Task: estimate the HSE06 result for KAlTe₂ [I4/mcm].
Answer: E_f -0.9 eV per atom

Task: estimate the r²SCANh result for Y₃Ta₁₂NbO₃₆ [P1].
Answer: calculated band gap 1.8 eV

Q: What does r²SCAN+rVV10 give for Sc₄RuCl₆ [Pbam]?
A: The incompressibility is 23 GPa.

Q: What does HSE06 give for Sr₃P₄O₁₃ [P-1]?
A: The calculated direct gap E_g^dir is 7.26 eV.

Task: estimate the r2SCAN result for ReIrSi₂ [Fm-3m].
Answer: D_calc 13.99 g/cm³, E_hull (compound itself excluded from the hull) 156 meV per atom, cohesive energy of the solid 6.38 eV per atom and D(E_F) 0.13 per eV per atom

Task: estimate the r2SCAN result for Ba₂PdO₂N [Immm].
Answer: D_calc 6.69 g/cm³, E_hull (compound itself excluded from the hull) 281 meV per atom, cohesive energy of the solid 4.67 eV per atom and D(E_F) 0.12 per eV per atom

Q: What does r²SCAN+rVV10 give for Bi₄Cu₈O₄S₇ [I4/mmm]?
A: The D_calc is 7.38 g/cm³, the E_hull (compound itself excluded from the hull) is 52 meV per atom, the cohesive energy of the solid is 3.91 eV per atom and the D(E_F) is 0.38 per eV per atom.

Q: What does r2SCAN give for NiTi7O16 [P2/c]?
A: The V/N is 11 Å3/atom.

Task: estimate the r2SCAN result for Os₄ZnAl₆Ge (001) [P2] (remark: may be polar).
Answer: surface energy γ 2.1 J m⁻²

Task: estimate the r²SCAN+U result for NaCa3CeV3O13 [P21].
Answer: O vacancy formation energy E_vac at the surface 4.08 eV

Task: estimate the r2SCAN result for B2 ZrCo [Pm-3m].
Answer: incompressibility 133 GPa
As measured, it has a bulk modulus of 140 GPa (polycrystal, 296 K, ultrasonic).

Q: What does r²SCAN+D4 give for BiCu₂SbS₄ [Pm]?
A: The E_f is -0.3 eV per atom.

Task: estimate the r²SCAN+rVV10 result for BaLaPdGe [Pmmn].
Answer: D_calc 6.53 g/cm³, cohesive energy of the solid 4.51 eV per atom and D(E_F) 0.651 per eV per atom

Q: What does r2SCAN give for MnFe₃CoAs₄ [Cm]?
A: The shear modulus of elasticity is 31 GPa and the Young's modulus (Y) is 82 GPa.

Q: What does the study of doping limits (r²SCAN, against HSE06's band edges) give for Pr₅As₂O₁₀Cl [C2/m]?
A: The n-type doping limit (E_CBM − E_F) is 1.34 eV and the p-type pinning level E_pin − E_VBM is 1.52 eV.

Task: estimate the r2SCAN result for type-I clathrate Ba₄Ag₃Si₂₀.
Answer: D_calc 4.11 g/cm³, E_hull (compound itself excluded from the hull) 12 meV per atom, cohesive energy of the solid 4.30 eV per atom and D(E_F) 0.37 per eV per atom

Q: What does HSE06 give for RaGeSi5N8 [Cm]?
A: The calculated direct gap E_g^dir is 4.92 eV, the calculated energy gap including spin-orbit interaction is 4.68 eV, the D_calc is 4.93 g/cm³ and the E_hull (compound itself excluded from the hull) is 19 meV per atom.

Q: What does r2SCAN give for CoZn [P4/mmm]?
A: The largest site-resolved magnetic moment is 1.82 Bohr magnetons, the saturation magnetization is 0.00 T, the unsigned degree of spin polarisation at E_F is 0.00 % and the ferromagnetic stabilization energy relative to the lowest competing magnetic order is -34 meV per magnetic atom.

Q: What does r²SCAN+rVV10 give for Rb₂MgSiTe₂Se₂ (010) [Fmm2]?
A: The semilocal IP is 3.61 eV and the electron affinity E_ea calculated with a semilocal XC functional is 1.46 eV.

Task: estimate the HSE06 result for MnPt3Se7 [P-3].
Answer: calculated band gap 0.6 eV

Q: What does RPBE give for Sm₃Ru₂In (010) [Cmcm]?
A: The DFT-RPBE adsorption energy E_ads of N is -0.66 eV.

Q: What does r2SCAN give for InNbMo₂O₆ [P-1]?
A: The magnetic moment per atom is 0.0 μB per atom.

Task: estimate the r2SCAN result for CaScGaO₄ [Pnma].
Answer: D_calc 4.70 g/cm³, E_hull (compound itself excluded from the hull) 28 meV per atom and cohesive energy of the solid 5.95 eV per atom

Q: What does G0W0 with the Wannier-Mott model (from r²SCAN) give for ScSnS₂Br [Pnma] (remark: with the binding by the Wannier-Mott model)?
A: The calculated optical band gap (G0W0-BSE) is 2.76 eV and the lowest direct excitonic transition energy from G₀W₀ and the Bethe–Salpeter equation is 2.76 eV.

Task: estimate the PBEsol result for LaCo₂Al₉ (20-21) [P6/mmm] (no spin).
Answer: work function Φ 4.3 eV

Task: estimate the HSEsol result for Zn₁₆Ge₁₅BiSb₃₁Te [P1].
Answer: calculated band gap 0.6 eV

Q: What does a search for surface states (r²SCAN) give for Ca₇MgCd₂O₁₀ [Cm] (remark: may differ on a face or cut of like energy)?
A: The calculated portion of the bandgap spanned by surface states is 0.23 eV, the calculated band gap narrowing due to occupied surface states is 0.00 eV and the calculated extent of unoccupied surface states into the band gap is 0.23 eV.

Q: What does HSE06 give for Al₃₄(NH)₄(NH₂)N₃₁ [Cm]?
A: The calculated band gap is 5.0 eV.

Q: What does r2SCAN give for RbHf3TiN5 [R3m]?
A: The D_calc is 9.61 g/cm³, the E_hull (compound itself excluded from the hull) is 57 meV per atom and the D(E_F) is 0.04 per eV per atom.

Q: What does HSE06 with spin-orbit coupling give for NaBiS₂ [I4₁/amd]?
A: The ΔE_g (smallest vertical gap minus band gap, HSE06 with SOC) is 0.00 eV and the SOC-induced band gap narrowing (HSE06) is 0.96 eV.

Q: What does r2SCAN give for Ni₄Pt [I4/m]?
A: The V/N is 12 Å3/atom.

Task: estimate the r²SCAN+rVV10 result for InCl (131) [Cmcm].
Answer: surface energy γ 0.2 J m⁻²